Q: What does CHGNet 0.3.0 (machine-learned potential) give for Na2MnCl4 (space group Pbam)?
A: The volume is 23.2 Å³/atom.
Measurements on Na2MnCl4 (Pbam) find a volume of 22.66 Å³/atom (diffraction).

Q: What does SevenNet-l3i5 (machine-learned potential) give for ordered Hg0.125Zn0.875S (space group Pm, No. 6)?
A: The volume is 21.0 Å³/atom.

Q: What does EAM (force field) give for hcp Ni?
A: The volume is 10.7 Å³/atom.
Measurements on Ni (Fm-3m) find a volume of 10.94 Å³/atom (diffraction).

Q: What does PET-OMat-S (machine-learned potential) give for IrCo2Ni (space group P21/m)?
A: The volume is 11.9 Å³/atom.